| Crystal | Space group | System | Theory | Remark | Result | expt. |
|---|---|---|---|---|---|---|
| RbNa₂H₂F | I4/mmm | - | PBEsol | - | electron effective mass 1.02 m_e | - |
| Sc₃CoNiPt intermetallic | I4/mmm | - | r²SCAN | - | density of states within about 0.4 eV of the Fermi level 0.491 states/eV per atom; spin polarisation near the Fermi level 17.54 %; largest spin moment on one atom 1.380 μB | - |
| ordered In₀.₄Al₀.₆P | I4̄m2 | pressurized to 2 GPa | PBE0 | - | volume 21.9 Å³/atom | - |
| TiN (titanium nitride) | P6̄2m | - | r²SCAN+SOC | - | density of states within about 0.2 eV of the Fermi level 0.843 states/eV per atom | - |
| RbCN | Pmmn | - | r²SCAN | - | volume 26.3 Å³/atom | - |
| InN (indium nitride) | - | -3% equibiaxial strain in (101̄0) | PET-OMAD-S (machine-learned potential) | - | volume 15.0 Å³/atom | unstrained InN (P63mc): volume 15.39 Å³/atom (diffraction) |
| MgZnSSe | Cc | - | PBEsol | - | volume 22.5 Å³/atom | - |
| Si₇C | P4̄m2 | - | HSE06 | doubtful | theoretical band gap 0.27 eV | - |
| Ti₂IrPtGe₂ (titanium iridium platinum germanide) | P4̄m2 | - | r²SCAN | - | density 9.946 g/cm³; mean distance to the nearest neighbour 2.560 Å; mean distance from Pt to its 8 nearest neighbours 2.590 Å; mean distance from Ir to its 8 nearest neighbours 2.556 Å | - |
| ZrTe₂ (zirconium telluride) | R3̄m | pressurized to 4.5 GPa | LDA | without LO-TO splitting | highest zone-center phonon 238 cm-1 | - |
| Ga₂O₃ (gallium oxide) | R3m | -0.5% equibiaxial strain in (0001) | BEEF-vdW | - | volume 10.7 Å³/atom | unstrained Ga2O3 (C2/m): volume 10.44 Å³/atom (273 K, diffraction) |
| orthorhombic MgSiN₂ | Pna2₁ | uniaxial [100] strain of +2.4% | HSE06 | - | theoretical smallest direct gap 5.852 eV | MgSiN2 (Pna21): smallest direct gap 6.35 eV (film, optical transmittance) |
| Cs₂LiInF₆ (cesium lithium indium fluoride) | P3̄m1 | - | HSE06 | without LO-TO splitting | highest zone-center phonon 500 cm-1 | - |
| Ta₂V₂C₃ (tantalum vanadium carbide) | R3m | - | HSE06 | - | volume 10.9 Å³/atom | - |
| TiGeTe₄ | P2₁2₁2 | - | HSE12+SOC | - | density of states within about 0.4 eV of the Fermi level 0.294 states/eV per atom | - |
| Hf₂NiGa intermetallic | P4/mmm | - | PBEsol | - | density of states within about 0.2 eV of the Fermi level 0.841 states/eV per atom; mean Fermi velocity 3.191 10⁵ m/s; shear modulus (Hill average) 46.54 GPa; Young's modulus (Hill average) 125.6 GPa; elastic constant C11 181.3 GPa; elastic constant C12 109.7 GPa | - |
| PbZnSeTe | Cc | with the lattice vectors of CdZnSeTe | LDA | - | theoretical band gap 0.37 eV | - |
| In₂GaAlN₄ (indium gallium aluminum nitride) | Pm | - | PBEsol | - | theoretical band gap 0.52 eV | - |
| InAl₆Sb₇ (indium aluminum antimonide) | R3m | - | HSE06 | - | theoretical smallest direct gap 1.510 eV | - |
| SrMoF6 | C2/m | +0.75% biaxial strain in the (100) plane | PBEsol | - | density of states within about 0.2 eV of the Fermi level 0.872 states/eV per atom; spin polarisation near the Fermi level 100 %; largest spin moment on one atom 1.643 μB; energy relative to the unstrained cell 0.267 meV/atom; mean in-plane stress, positive in tension 0.772 GPa | - |
| GeSiCSn | Cc | at 2.5 GPa | PET-MAD-S 1.6+D3(BJ) (machine-learned potential) | without LO-TO splitting | highest zone-center phonon 744 cm-1 | - |
| NbMoSeTe3 | P3m1 | -1.5% biaxial strain in the (0001) plane | optB86b-vdW | - | theoretical band gap 0.00 eV | - |
| Mg5ZnS2Te4 | P3m1 | -1.2% biaxial strain in the (0001) plane | AM05 | - | theoretical smallest direct gap 1.629 eV | - |
| BaSrPH | P63mc | - | PBEsol | - | elastic constant C33 48.69 GPa; elastic constant C44 19.88 GPa; Poisson's ratio (Hill average) 0.296; longitudinal speed of sound in a polycrystal 3.766 km/s; transverse speed of sound in a polycrystal 2.026 km/s; elastic Debye temperature 222.9 K | - |
| KRbRuS₂Cl₄ | I4̄m2 | - | B3LYP | - | theoretical smallest direct gap 1.812 eV | - |
| BiAuTe₂ (bismuth gold telluride) | R3̄m | - | PET-OMat-S (machine-learned potential) | - | elastic constant C44 6.06 GPa; Poisson's ratio (Hill average) 0.380 | - |
| Mg2ZrRh4Ge | P4/mmm | - | r²SCAN | - | resistivity from phonons at 300 K (in the basal plane) 15.64 μΩ cm; resistivity from phonons at 300 K (along c) 13.34 μΩ cm; electron-phonon coupling constant λ 0.159; electrons' mean free path at 300 K 21.86 nm | - |
| Cd8S2Te3Se3 | P1 | - | HISS | - | hole mass (harmonic mean over directions) 0.361 m_e; energy of mixing from Cd4SSe3 and Cd4STe3 in the Pmn21 structure 6.708 meV/atom | - |
| YAgCuSi₂ (yttrium silver copper silicide) | I4̄m2 | - | PBEsol | - | density of states within about 0.2 eV of the Fermi level 0.209 states/eV per atom; shear modulus (Hill average) 68.17 GPa; Young's modulus (Hill average) 171.9 GPa; elastic constant C11 192.1 GPa; elastic constant C12 68.24 GPa; elastic constant C13 87.40 GPa | - |
| Sc₆O (scandium oxide) | P3̄1m | -4.5% strain along the [0001] axis, no transverse cell relaxation | SevenNet-l3i5 (machine-learned potential) | - | energy relative to the unstrained cell 21.96 meV/atom; uniaxial stress, positive in tension -7.179 GPa | - |
| GaGeTe | C2/m | uniaxial [100] strain of +2.25% | r²SCAN+rVV10 | - | lattice constant a 7.174 Å; lattice constant b 4.031 Å; lattice constant c 11.88 Å; density 5.331 g/cm³; mean distance to the nearest neighbour 2.505 Å; shortest distance from Ge to its first shell of neighbours 2.426 Å | unstrained GaGeTe (rhombohedral, R-3m): density 5.46 g/cm³ (calculated from lattice parameters, X-ray) |
| In₄Se₃ (indium selenide) | R3̄m | with the lattice vectors of In₄Te₃ | LDA | - | density of states within about 0.2 eV of the Fermi level 0.466 states/eV per atom | - |